Computed values

compound, space group, system, experimental value, functional, remark, highest-frequency Γ mode without LO–TO splitting [cm⁻¹]
CsNbCl6, #166, -, -, PET-MAD-S 1.6 (machine-learned potential), without LO-TO splitting, 363
Ti4Ta4CrMo, #2, -, -, PET-MAD-S 1.6 (machine-learned potential), without LO-TO splitting, 258
Ga2AlBP4, R3m, -, -, PBEsol, without LO-TO splitting, 718
WNi2, #71, +2% (001) biaxial strain, -, PBEsol, without LO-TO splitting, 274
TaMoW3, #107, -, -, PBEsol, without LO-TO splitting, 254
Mg3Zn2S3Se2, #160, "uniaxial [1-100] strain of -2.25%, laterally clamped", -, PBEsol, without LO-TO splitting, 391
CaSiO2S, P4mm, -, -, MACE-MPA-0 (machine-learned potential), without LO-TO splitting, 566
Co2MnNiB2, #42, -, -, HSE06, without LO-TO splitting, 556
ZnSc2In, #63, -, -, PBEsol, without LO-TO splitting, 269
In4GaN3As2, #160, -, -, PBEsol, without LO-TO splitting, 524
Ca2AlNbO6, #87, -, -, MACE-MPA-0 (machine-learned potential), without LO-TO splitting, 808
CuAg, #59, -, -, PBEsol, without LO-TO splitting, 211
Zr2PdP3, #115, -, -, PBEsol, without LO-TO splitting, 330
RuNi2Ag, #166, constrained to the CoNi2Ag lattice, -, PET-OMat-S (machine-learned potential), without LO-TO splitting, 280
ZnO, R3m, -, "ZnO (P63mc): highest zone-centre phonon 552 cm⁻¹ (the silent B1 mode, at 10 K, by inelastic neutron scattering, on a single crystal)", LDA, without LO-TO splitting, 586
Ti2Ge5C7, #160, -2.4% (0001) biaxial strain, -, PBEsol, without LO-TO splitting, 781
Mn3HgS3Te, Pmm2, -, -, SevenNet-0 (machine-learned potential), not the ground state; without LO-TO splitting, 278
NiRu, #221, constrained to the NiMn lattice, -, PBEsol, without LO-TO splitting, 242
HfSSe, #156, at 8 gigapascals, -, r²SCAN+D3(BJ), without LO-TO splitting, 360
CoZnSn2O6, #146, -, -, PBEsol, without LO-TO splitting, 584
Pd2Pt2Al, #12, -, -, PBEsol, without LO-TO splitting, 238
ScZr5, #189, -, -, PBEsol, without LO-TO splitting, 219
MgCdO2, #59, -, -, optB88-vdW, without LO-TO splitting, 507
CoPdAgIn, #47, constrained to the PtPdAgIn lattice, -, r2SCAN, without LO-TO splitting, 184
MoRu3Si4, R3, -, -, HSE06, without LO-TO splitting, 448
Ta2NbPt, #225, -, -, rev-vdW-DF2, without LO-TO splitting, 228
BaMg2AgAu, I4mm, -, -, PBEsol, without LO-TO splitting, 245
ZrIn2Ga, I4/mmm, -, -, HSEsol, without LO-TO splitting, 201
Ga2TeSe, #187, -1.2% [11-20] uniaxial strain, -, r²SCAN+D3(BJ), without LO-TO splitting, 301
SnGeSeTe, P21/m, "+2% uniaxial strain along [010], other dimensions held", -, r²SCAN+rVV10, without LO-TO splitting, 203
ScAg3As2O8, #12, at 8 gigapascals, -, SevenNet-0 (machine-learned potential), without LO-TO splitting, 841
Cd2Zn3Al, R-3m, -, -, PET-MAD-S 1.6 (machine-learned potential), without LO-TO splitting, 304